First-principles data

We ran r²SCAN on Mn2BaH6 (P6/mmm) and found that its magnetic moment is 0.00 μB/atom.

We ran r²SCAN on LaWO3 (R-3c) and found that its magnetic moment is 0.00 μB/atom.

When PdLi4N2 (Immm) is calculated with r²SCAN, the density is 2.98 g/cm³ and the cohesive energy is 3.13 eV/atom.

We ran HSE on CdBiO2I (P21/m) and found that its calculated least direct gap is 3.42 eV. As measured, CdBiO2I (alloy, I4/mmm) has a band gap of 2.52 eV (nanostructure, optical absorption edge).

We ran r2SCAN+U on VNbF6 (P63/mmc) and found that its magnetic moment is 0.00 μB/atom.

When S3Cl (C2/m) is calculated with r2SCAN+D3, the calculated least direct gap is 2.26 eV.

When NiSc2 (I4/mcm) is calculated with GGA-PBE, the volume is 19.2 Å³/atom.

When GaPt (P213) is calculated with r²SCAN, the bulk modulus is 191 GPa.